Simulation summary

With GGA-PBEsol, we obtain for ordered Ta3W0.5Mo0.5 (space group I4/mmm) (under biaxial strain of +1% in the (110) plane, other dimensions fixed) a density of states within about 0.2 eV of the Fermi level of 1.100 states/eV per atom, an energy relative to the unstrained cell of 5.298 meV/atom and a mean in-plane stress, positive in tension of 4.872 GPa. Calculations on IrPt2Cu3 (space group Pmmm) (lattice parameters set to CoPt2Cu3 values) with PBEsol+SOC yield a density of states within about 0.2 eV of the Fermi level of 0.670 states/eV per atom. With MACE-MPA-0+D3(BJ) (machine-learned potential), we obtain for SrBi2O6 (space group P-31m) (+3% strain along the [11-20] axis, no transverse cell relaxation) an energy relative to the unstrained cell of 7.418 meV/atom and a uniaxial stress, positive in tension of 4.646 GPa. Calculations on FeCo4Ni (space group P6/mmm) with rVV10 yield a volume of 11.4 Å³/atom. With rVV10, we obtain for C4H24Cl2N8NiO8Te4 (space group P-1) a lowest optical phonon at the zone centre (negative if imaginary) of -214.6 cm⁻¹. With GGA-PBEsol, we obtain for nickeline (NiAs) (space group P6_3/mmc) (remark: without LO-TO splitting) a highest zone-center phonon frequency of 298 cm-1. With LAK, we obtain for KGdRu2O6 (space group P4/mmm) (remark: doubtful) a largest spin moment on one atom of 6.715 μB. Calculations on SrTl2P2 (space group P6_3/mmc) with PET-OMAD-S+D3(BJ) (machine-learned potential) (remark: without LO-TO splitting) yield a highest zone-center phonon frequency of 254 cm-1. With TM, we obtain for YPtP (space group P-6m2) a formation energy of -1.36 eV/atom. With rMS-RPBEl, we obtain for CdHg3S4 (space group Pc) (remark: doubtful: the gap is so narrow that the bands may be crossed or inverted) a calculated band gap of 0.07 eV. With LDA, we obtain for C3H3N7O3 (space group P-1) (remark: doubtful: it includes the strain energy of another functional's geometry) a formation energy of -0.27 eV/atom. Calculations on CrPd3 (space group I4/mmm) with GGA-PBEsol yield a volume of 14.1 Å³/atom. With PBE+U, we obtain for Gd3Ni6Ge2 (space group Im-3m) a largest spin moment on one atom of 6.920 μB. With LDA+U, we obtain for LiCrTe2 (space group P-3m1) (spin spiral, turn angle 120°) a net magnetic moment of 0.00 μB/atom. With LDA, we obtain for Sc2FeRu3C2P2 (space group Cm) (-1.6% equibiaxial strain in (100)) a density of states within about 0.2 eV of the Fermi level of 0.414 states/eV per atom. With HSEsol, we obtain for SrNbO3 (space group P6_3mc) (P = 15 GPa) a volume of 12.4 Å³/atom. When SrNbO3 (Pnma) at ambient pressure is measured, the volume is 13.07 Å³/atom (diffraction). Calculations on L21 Ni2VAl with GGA-PBEsol yield a volume of 11.8 Å³/atom. With HSE, we obtain for Ca4BiTe2Br (space group P2) an energy relative to the I4/mmm order of 9.199 meV/atom. With PET-MAD-S 1.6+D3(BJ) (machine-learned potential), we obtain for FrK2AgAu2P2 (space group C2/m) a bulk modulus of 29 GPa. Calculations on Fe3In2B2 (space group Cmmm) (non-spin-polarized) with GGA-PBEsol yield a density of states within about 0.4 eV of the Fermi level of 1.183 states/eV per atom and an energy relative to the ferromagnetic start of 114.7 meV per Fe atom. Calculations on Hf2NbGeO8 (space group Cmmm) with r²SCAN (remark: doubtful: a missing or small moment may come from starting with too little spin, or none) yield a density of states within about 0.4 eV of the Fermi level of 0.144 states/eV per atom. With HLE17, we obtain for GeH3Cl (space group Cmc21) (+2% biaxial strain in the (001) plane) a mean electron effective mass of 0.78 m_e. Calculations on M'-YTaO4 (+3.6% shear deformation between [010] and [001]) with GGA-PBEsol yield a hole mass (harmonic mean over directions) of 1.838 m_e, an energy relative to the unstrained cell of 3.068 meV/atom and a shear stress of 2.251 GPa. Calculations on CdS (space group P3m1) with SG4 (remark: doubtful: it includes the strain energy of another functional's geometry) yield a formation energy of -0.56 eV/atom. In the lab, CdS (ZnS type) shows a formation enthalpy of -162 kJ/mol.